Calculated properties

1. trigonal Al3AsSb2 (space group P3m1, no. 156), (10-10)-plane biaxial strain: -3%: PET-OMAD-S (machine-learned potential) volume 26 Å³ per atom
2. PtPd2 (space group I4/mmm): DFT-r2SCAN minimum optical phonon frequency ω_min at the Γ point (imaginary modes negative) 112.5 cm-1
3. hexagonal GaVC2 (space group P63mc, no. 186): DFT-PBEsol (remark: doubtful) ΔH_f 0.4 eV per atom
4. hexagonal ReSTe (space group P63mc, no. 186): rev-vdW-DF2 D(E) averaged from about 0.2 eV below to about 0.2 eV above E_F 0.771 states/eV per atom
5. PbSi4C5 (space group P3m1): PET-OMAD-S (machine-learned potential) volume 12 Å³ per atom
6. cubic CaCo3Mn4O12 (space group Im-3, no. 204): PBE+U maximum local spin moment 3.720 Bohr magnetons
7. hcp Hf (space group P63/mmc): DFT-PBE D(E) averaged from about 0.2 eV below to about 0.2 eV above E_F 0.781 states/eV per atom, Fermi-surface average of v_F 3.596 10⁵ m/s, unscreened plasma energy averaged over polarisation directions 4.260 eV, in-plane Drude plasma frequency 4.176 eV, Drude plasma frequency for light polarized along c 4.422 eV, orientationally averaged ρλ figure of merit 13.53 10⁻¹⁶ Ω m²
8. titanium disulfide (TiS2), 2D form, at the lattice parameters of TiSe2: DFT (LDA) computed VBM–CBM gap 0.2 eV
9. orthorhombic LaTiCoAu (space group Amm2, no. 38): DFT-PBEsol ΔH_f -0.2 eV per atom
10. zincblende silver bromide: vdW-DF-C09 energy relative to the rock-salt phase 122.2 meV/atom
11. TiCu (space group P4/nmm): DFT-r2SCAN D(E) averaged from about 0.2 eV below to about 0.2 eV above E_F 0.546 states/eV per atom, Fermi-surface average of v_F 4.051 10⁵ m/s
12. tetragonal CuMnSb (space group I-4m2, no. 119), +2% [110] uniaxial strain: DFT-PBE a-axis lattice constant 4.341 angstrom, c 6.026 angstrom, density ρ 7.028 g/cm^3, mean distance to the closest neighbouring atom 2.642 angstrom, shortest Sb–neighbor distance in the first coordination shell 2.642 angstrom, distance from Sb to its farthest first-shell neighbor 2.642 angstrom
13. monoclinic TaNb4N5 (space group C2/m, no. 12): DFT-PBE D(E) averaged from about 0.2 eV below to about 0.2 eV above E_F 0.389 states/eV per atom
14. ScInGa2O6 (space group P-3m1), +2% biaxial strain in the (0001) plane: PET-MAD-S 1.6 (machine-learned potential) strain energy 8.300 meV/atom, ⟨σ_∥⟩ (tension positive) 5.693 GPa
15. rocksalt zirconium nitride (space group Fm-3m, no. 225): optB88-vdW volume 12 Å³ per atom; vs expt.: volume 11.99 Å³/atom (diffraction)
16. hexagonal TaWCo6 (space group P-6m2, no. 187), -2% [0001] uniaxial strain: PET-OMat-S (machine-learned potential) volume 12 Å³ per atom
17. tetragonal MgSnO2 (space group P4mm, no. 99), at the lattice parameters of CdSnO2: rev-vdW-DF2 (remark: doubtful) electron effective mass m* 0.54 mₑ
18. tetragonal Ti3Si5C8 (space group P-4, no. 81), at the lattice parameters of Zr3Si5C8: DFT (LDA) electron effective mass m* 0.75 mₑ
19. cubic cadmium selenide (CdSe) (space group Fm-3m, no. 225), relaxed from the rocksalt structure: PBE+D4 volume 23 Å³ per atom; vs expt.: CdSe (P63mc): volume 28.05 Å³/atom (diffraction)
20. GeSi3C3Sn (space group P3m1), at 6 GPa: SevenNet-l3i5 (machine-learned potential) volume 14 Å³ per atom
21. monoclinic GeSi3O8 (space group C2, no. 5), -0.5% [010] uniaxial strain: PET-MAD-S 1.6 (machine-learned potential) volume 14 Å³ per atom
22. rhombohedral B5N4P (space group R3m, no. 160), -4.5% biaxial strain in (0001), no Poisson relaxation: DFT-PBE D(E) averaged from about 0.2 eV below to about 0.2 eV above E_F 0.089 states/eV per atom, strain energy 52.76 meV/atom, ⟨σ_∥⟩ (tension positive) -31.25 GPa
23. tetragonal Cu6PtGa (space group P4/mmm, no. 123): DFT-PBEsol D(E) averaged from about 0.2 eV below to about 0.2 eV above E_F 0.359 states/eV per atom
24. α-BiB3O6 (space group C2), -2.4% uniaxial strain along [001], other dimensions held: DFT-PBEsol mean distance to the closest neighbouring atom 1.450 angstrom, shortest Bi–neighbor distance in the first coordination shell 2.144 angstrom, distance from Bi to its farthest first-shell neighbor 2.560 angstrom